GGA-PBEsol gives orthorhombic AlRuTaTi [Pmmm, No. 47] a calculated band gap of 0.0 eV.
r²SCAN predicts that hexagonal ordered Ta₀.₅Nb₀.₅N [P-6, No. 174] (on the lattice of TaWN2) has an average distance from each atom to its closest neighbor of 2.077 angstrom and an average distance from the Nb site to the atoms in its nearest-neighbour shell of 2.101 angstrom.
GGA-PBEsol gives TaNbWMo [I4/mmm] (-1% biaxial strain in the (001) plane) (remark: without LO-TO splitting) an ω_max(Γ) of 254 cm-1.
PBEsol+D3(BJ) gives tetragonal ordered Mg₀.₂Cd₀.₈Se [I-4, No. 82] a V/N of 27 Å³ per atom.
LDA gives tetragonal RuSi₂ [P4/mmm, No. 123] a calculated band gap of 0.0 eV.
r²SCAN predicts that rhombohedral Bi₂O₆PbSn [R3, No. 146] has a heat of formation of -1.4 eV per atom.
GGA-PBEsol gives monoclinic Hg₄Mg₂Se₅Te [Cm, No. 8] a heat of formation of -0.5 eV per atom.
HSE gives Ga2Al2As3Sb [C2] (-1% biaxial strain in the (001) plane) a lattice constant a of 12.83 angstrom, a lattice parameter b of 5.744 angstrom, a c of 5.836 angstrom, a ρ_calc of 4.655 g/cm3, an average distance from each atom to its closest neighbor of 2.473 angstrom and a shortest Sb–neighbor distance in the first coordination shell of 2.601 angstrom.
MACE-MPA-0 (machine-learned potential) predicts that tetragonal AgGa₃Sr [I4mm, No. 107] has an elastic stiffness coefficient c44 of 26.29 GPa, a Poisson's ratio (Voigt–Reuss–Hill average) of 0.298, a longitudinal acoustic velocity (polycrystalline average) of 3.475 km s⁻¹, a S-wave velocity of the polycrystalline material of 1.863 km s⁻¹ and a θ_D from elastic constants of 220.6 K.
r²SCAN predicts that orthorhombic NiSbSe [Pmn2₁, No. 31] (on the lattice of CuSbSe) has a D(E) averaged from about 0.2 eV below to about 0.2 eV above E_F of 0.626 states/eV per atom, a Drude ħω_p (rms average over x, y and z) of 3.900 eV and an orientation-averaged ρλ product of 14.55 10⁻¹⁶ Ω m².
GGA-PBEsol predicts that orthorhombic ordered Mg₀.₅Cd₀.₅Se₀.₅S₀.₅ [Pmm2, No. 25] (remark: doubtful) has a mean high-frequency relative permittivity of 8.045 and a static refractive index n(0) averaged over directions of 2.836.
r²SCAN gives rhombohedral ordered SbP₀.₅As₁.₅Al [R3m, No. 160] (remark: without LO-TO splitting) an ω_max(Γ) of 384 cm-1.
GGA-PBEsol predicts that trigonal Bi₂CoO₆ [P-31m, No. 162] (remark: doubtful: two programs disagree under PBEsol) has a D(E) averaged from about 0.2 eV below to about 0.2 eV above E_F of 0.518 states/eV per atom and a maximum local spin moment of 2.171 Bohr magnetons.
SG4 gives Nb5Ru [Cmmm] a V/N of 17 Å³ per atom.
GGA-PBEsol gives rhombohedral Cd₂O₅Sc₂ [R3m, No. 160] a calculated smallest valence-to-conduction band gap at the same k-point of 1.591 eV.
B3LYP gives zinc-blende InSb [F-43m, No. 216] a calculated band gap of 0.4 eV. In experiments on it, the band gap is 0.24 eV (zinc blende).
HSE predicts that cubic NiSn₂ [Fm-3m, No. 225] has a V/N of 20 Å³ per atom.
r²SCAN predicts that cubic Cr₄NbSc [F-43m, No. 216] has a heat of formation of 0.2 eV per atom.
HSE predicts that monoclinic AsLa₆PSe₄ [C2/m, No. 12] has a D(E) averaged from about 0.4 eV below to about 0.4 eV above E_F of 0.380 states/eV per atom.
HSE predicts that tetragonal AgCdNaO₄Sn [I-4, No. 82] (remark: without LO-TO splitting) has an ω_max(Γ) of 664 cm-1.
GGA-PBEsol predicts that rhombohedral Co₂PdSn₄ [R-3m, No. 166] (+2.25% biaxial strain in the (0001) plane, other dimensions held) (remark: without LO-TO splitting) has an ω_max(Γ) of 194 cm-1.
r²SCAN gives orthorhombic HfMg₃Ni₆Zr₂ [Immm, No. 71] a heat of formation of -0.3 eV per atom.
MVS predicts that tetragonal In₂Te₅ [I4/m, No. 87] has an average electron effective mass of 0.36 m_0.
HISS gives L12 Pd3Sn [Pm-3m] (+2% biaxial strain in the (110) plane) a calculated band gap of 0.0 eV.
PET-OMat-S (machine-learned potential) gives triclinic Al₂Bi₄Ga₃Sb [P1, No. 1] a V/N of 33 Å³ per atom.
HSE predicts that tetragonal AlCuMg₂Se₄ [I-42m, No. 121] (-3% biaxial strain in the (100) plane) has a c of 11.14 angstrom, a ρ_calc of 4.007 g/cm3, an average distance from each atom to its closest neighbor of 2.439 angstrom, a shortest Se–neighbor distance in the first coordination shell of 2.390 angstrom, a maximum first-shell bond length around selenium of 2.544 angstrom and a (100) out-of-plane strain of 3.779 %.
r²SCAN predicts that trigonal GaIn₂Te₃ [P-3m1, No. 164] (+2% biaxial strain in the (0001) plane, other dimensions held) has a ⟨σ_∥⟩ (tension positive) of 1.780 GPa.
PET-OMat-S (machine-learned potential) gives monoclinic ordered Ge₁.₅Sn₁.₅C [Cm, No. 8] a V/N of 21 Å³ per atom.
r2SCAN+SOC predicts that monoclinic InPdPt [C2/m, No. 12] (+5.4% shear strain between [010] and [001]) has a D(E) averaged from about 0.2 eV below to about 0.2 eV above E_F of 0.334 states/eV per atom, a strain-induced change in total energy of 9.534 meV/atom and a shear component of the stress tensor of 3.407 GPa.
rev-vdW-DF2 gives orthorhombic AgLaPt₂Zn₂ [Cccm, No. 66] (remark: doubtful: it includes the strain energy of another functional's geometry) a heat of formation of -0.6 eV per atom.
PET-OMat-S (machine-learned potential) gives tetragonal Al₅GaP₆ [P-4m2, No. 115] (at 4 GPa) a V/N of 20 Å³ per atom.
GGA-PBEsol gives monoclinic As₂InP₂Tl₃ [C2, No. 5] (remark: without LO-TO splitting) an ω_max(Γ) of 302 cm-1.